Simulation summary

formula & space group & case & lab value & functional & remark & result \\
\hline
BaPbSO6 & F-43m & (110) surface, 5.9 Å film & - & r2SCAN & doubtful: the cells may differ in a second way, such as a distortion that only some of them made, so their differences needn't come from the stated change & mean density of states in a window of roughly ±0.2 eV centred on E$_F$ 1.349 states/eV per atom \\
HfSeSi(100) surface & P4/nmm & 9.0 Å film & - & PET-OMat-S (machine-learned potential) & - & E$_{surf}$ 1.59 J/m² \\
ordered Ta$_{0.75}$Nb$_{0.25}$N & Cmm2 & - & - & PBE & - & formation energy per atom -1.13 eV atom⁻¹ \\
L11 PdPt & - & Au atom occupying a Pt lattice site (Au$_\text{Pt}$), 1 in 16 & - & r2SCAN & doubtful & mean density of states in a window of roughly ±0.4 eV centred on E$_F$ 1.506 states/eV per atom \\
CuSe$_2$ & Pnnm & neutral native Se interstitial (Se$_\text{i}$), 24-atom cell, Se-rich & - & PBEsol & - & formation enthalpy 1.97 eV \\
rocksalt MgO(001) surface & - & 17.0 Å film & bulk MgO (magnesia, Fm-3m): band gap = 7.8 eV & HSE06@PBE & - & theoretical E$_{gap}$ 5.15 eV \\
SnSi2Ge2 & Cm & - & - & PBE & - & theoretical E$_{gap}$ 0.27 eV \\
Pb2SeTe & R-3m & (11-20) surface, 4.4 Å film & bulk PbSe0.5Te0.5 (alloy, Fm-3m): band gap = 0.3 eV (300 K, optical gap) & HSE06 & - & theoretical minimum direct band gap 1.931 eV \\
ordered GaTe$_{0.5}$Se$_{0.5}$ & R3m & 2D sheet, 2 layers & - & SCAN & doubtful & ionisation energy 4.92 eV \\
ordered PbZr$_{0.5}$Ti$_{0.5}$O$_3$(010) surface & Amm2 & 8.0 Å film & - & LDA & doubtful: it includes the strain energy of another functional's geometry & E$_{surf}$ 0.94 J/m² \\
Bi2Sb2SeSTe4 & - & sheet & - & LDA & doubtful: it includes the strain energy of another functional's geometry & formation energy per atom -0.17 eV atom⁻¹ \\
GeO & P4/nmm & neutral O vacancy, 32-atom cell & - & rev-vdW-DF2 & - & theoretical maximum gap around the Fermi energy 0.315 eV; theoretical occupied-unoccupied gap 0.315 eV \\
ordered WGe$_{0.5}$Si$_{1.5}$(010) surface & Amm2 & 4.6 Å film & - & PBE & - & mean NN distance 2.572 Å; separation of the film's two opposite outermost atomic planes 3.219 Å; smallest interatomic separation 2.536 Å \\
CSi & Imm2 & neutral C-on-Si antisite defect (C$_\text{Si}$), under +2.25% of biaxial strain in the (110) plane, 32-atom cell & undoped CSi (6H, P63mc): band gap = 3.02 eV & PBE0 & - & theoretical maximum gap around the Fermi energy 2.852 eV; theoretical occupied-unoccupied gap 2.852 eV \\
ordered W$_{0.5}$Mo$_{0.5}$Te$_2$ & Pm & 2D sheet, 2 layers & - & PBE+D3(BJ) & - & mean density of states in a window of roughly ±0.2 eV centred on E$_F$ 0.233 states/eV per atom \\
Ba$_2$O$_6$SnTi & Fm$\bar{3}$m & - & - & RPBE & doubtful & hole effective mass m$_h$* harmonically averaged over directions 1.148 m_e \\